DFT results

When AlB2-type zirconium diboride is calculated with vdW-DF-cx (remark: without LO-TO splitting), the highest zone-center phonon frequency is 781 cm⁻¹.
When Ga5Al2P3Sb4 (space group R3m, no. 160) (at p = 6 GPa) is calculated with DFT-r2SCAN (remark: without LO-TO splitting), the highest zone-center phonon frequency is 476 cm⁻¹.
We ran DFT-r2SCAN on InGa2AlAs4 (space group Amm2, no. 38) (remark: without LO-TO splitting) and found that its highest zone-center phonon frequency is 353 cm⁻¹.
We ran DFT-HSE06 on AlIn3Te4 (space group Pm-3m, no. 221) (remark: without LO-TO splitting) and found that its highest zone-center phonon frequency is 125 cm⁻¹.
We ran DFT-r2SCAN on chalcopyrite cadmium tin arsenide (space group I-42d, no. 122) (remark: without LO-TO splitting) and found that its highest zone-center phonon frequency is 226 cm⁻¹.
When fluorite-type lutetium dihydride ([001], [110] shear strain component = +1.5%) is calculated with DFT-r2SCAN (remark: without LO-TO splitting), the highest zone-center phonon frequency is 1224 cm⁻¹. In the lab, unstrained LuH2 (Fm-3m) shows a highest zone-centre phonon of 1200 cm⁻¹ (powder, Raman spectroscopy).
We ran DFT-r2SCAN on InAlPAs (space group Pmc21, no. 26) (remark: without LO-TO splitting) and found that its highest zone-center phonon frequency is 401 cm⁻¹.
We ran PET-OMat-S (machine-learned potential) on Ag3Cd (space group Pm-3m, no. 221) (remark: without LO-TO splitting) and found that its highest zone-center phonon frequency is 144 cm⁻¹.
When IrPt2Al2 (space group P-3m1, no. 164) is calculated with DFT-HSE06 (remark: without LO-TO splitting), the highest zone-center phonon frequency is 362 cm⁻¹.
We ran DFT-r2SCAN on Al3BP3As (space group Pmm2, no. 25) (-0.75% isotropic strain within the (001) plane) (remark: without LO-TO splitting) and found that its highest zone-center phonon frequency is 642 cm⁻¹.
We ran DFT-r2SCAN on Sr3Sc2O5S (space group P4/mmm, no. 123) (+2.25% isotropic strain within the (001) plane) (remark: without LO-TO splitting) and found that its highest zone-center phonon frequency is 746 cm⁻¹.
We ran DFT-PBEsol on Cd5S3SeTe (space group R3m) (remark: without LO-TO splitting) and found that its highest zone-center phonon frequency is 286 cm⁻¹.
We ran DFT-PBEsol on Pb2GeSn (space group Pmm2) (remark: without LO-TO splitting) and found that its highest zone-center phonon frequency is 191 cm⁻¹.
We ran DFT-HSE06 on Cs2MoF5 (space group P4/mmm, no. 123) (-0.75% isotropic strain within the (001) plane) (remark: not the ground state; without LO-TO splitting) and found that its highest zone-center phonon frequency is 509 cm⁻¹.
When α-tellurium dioxide (-3% isotropic strain within the (110) plane) is calculated with DFT-r2SCAN (remark: without LO-TO splitting), the highest zone-center phonon frequency is 778 cm⁻¹. Experimentally, unstrained TeO2 (P43212) has a highest zone-centre phonon of 786 cm⁻¹ (single crystal, 85 K, Raman scattering).
We ran DFT-r2SCAN on B3 magnesium selenide (+2.4% isotropic strain within the (001) plane) (remark: without LO-TO splitting) and found that its highest zone-center phonon frequency is 271 cm⁻¹.
When Li2TiN2 (space group P-3m1, no. 164) (+2.4% [1-100] uniaxial strain) is calculated with DFT-r2SCAN (remark: without LO-TO splitting), the highest zone-center phonon frequency is 688 cm⁻¹.
We ran DFT-PBEsol on NH4At (space group Imm2, no. 44) (remark: without LO-TO splitting) and found that its highest zone-center phonon frequency is 3259 cm⁻¹.
When SrBa3S4 (space group P4/mmm) is calculated with PET-OMAD-S (machine-learned potential) (remark: without LO-TO splitting), the highest zone-center phonon frequency is 244 cm⁻¹.
We ran PET-OMAD-S (machine-learned potential) on Nb2TiSiC4 (space group P3m1) (remark: without LO-TO splitting) and found that its highest zone-center phonon frequency is 712 cm⁻¹.
When TiNbGeC (space group P-6m2, no. 187) is calculated with PET-OMat-S (machine-learned potential) (remark: without LO-TO splitting), the highest zone-center phonon frequency is 621 cm⁻¹.
We ran DFT-PBEsol on GeSi3 (space group P2/m, no. 10) (-0.5% isotropic strain within the (010) plane) (remark: without LO-TO splitting) and found that its highest zone-center phonon frequency is 499 cm⁻¹. Experiment gives Si0.75Ge0.25 (diamond-type random alloy, Fd-3m) a highest zone-centre phonon of 502 cm⁻¹ (film, 300 K, Raman scattering).
We ran EAM (force field) on Ta3Ni (space group Pm-3n, no. 223) (remark: without LO-TO splitting) and found that its highest zone-center phonon frequency is 242 cm⁻¹.
When LaCo2In2B (space group P4/mmm, no. 123) is calculated with DFT-PBEsol (remark: without LO-TO splitting), the highest zone-center phonon frequency is 468 cm⁻¹.